Simulation summary

triclinic SnGeSi in P1̄, triclinic by DFT (LDA) → density of states within about 0.4 eV of the Fermi level 0.072 states/eV per atom
orthorhombic InBaSb in Cmc2₁, orthorhombic by PET-OMat-S+D3(BJ) (machine-learned potential) → volume 37 Å³ per atom
cubic InGaYLa in F4̄3m, cubic by DFT (PBEsol) → density of states within about 0.2 eV of the Fermi level 0.528 states/eV per atom, mean Fermi velocity 4.201 10⁵ m/s, shear modulus (Hill average) 29.79 GPa, Young's modulus (Hill average) 76.96 GPa, elastic constant C11 80.39 GPa, elastic constant C12 52.16 GPa
hexagonal Al₂Cu₄HfSr in P6̄m2, hexagonal, on the lattice of CaHfCu4Al2 by rVV10 → density of states within about 0.2 eV of the Fermi level 0.470 states/eV per atom
Au3PSe4 in Pmn21 by DFT (r2SCAN) → energy of formation 0.0 eV per atom
trigonal Cd₄Zn₂SeTe₅ in P3m1, trigonal, +3% biaxial strain in the (0001) plane by DFT (r2SCAN) → volume 33 Å³ per atom
orthorhombic Y₂ZnMg₃Si₄ in Fmmm, orthorhombic by DFT (PBEsol) → transverse speed of sound in a polycrystal 3.458 km/s, elastic Debye temperature 428.9 K
orthorhombic ZnHgSe₂ in Pmc2₁, orthorhombic by DFT (PBEsol) → volume 25 Å³ per atom
MgO2 in Pa-3 by DD-r²SCANH → calculated band gap 8.4 eV [experiment: MgO2 (Pa-3): optical gap 4.41 eV (nanostructure, UV-Vis absorption)]
Ag, +1% uniaxial strain along [110] by hybrid DFT (HSE06) → calculated band gap 0.0 eV [experiment: unstrained Ag (Fm-3m): band gap 0 eV (a metal, no gap)]
monoclinic Pb₃Sn₃S₂Se₄ in C2, monoclinic, +1% biaxial strain in the (010) plane, other dimensions held by r²SCAN+SOC → calculated band gap 0.0 eV
rhombohedral AlIn₃Sc₃N₇ in R3m, rhombohedral by DFT (r2SCAN) → hole mass (harmonic mean over directions) 0.543 m_e
tetragonal KFr₂SbH₂F₄ in I4/mmm, tetragonal by hybrid DFT (HSE06) → energy of formation -1.7 eV per atom
rhombohedral Al₂NP in R3m, rhombohedral by r²SCAN+D3(BJ) → energy of formation -0.8 eV per atom
orthorhombic In₂KF₇ in Cmmm, orthorhombic by DFT (r2SCAN) → energy of formation -2.9 eV per atom
monoclinic Sn₂Zn₂GeO₈ in C2, monoclinic by DFT (PBEsol) → highest zone-centre vibration of the computed cell 675.4 cm⁻¹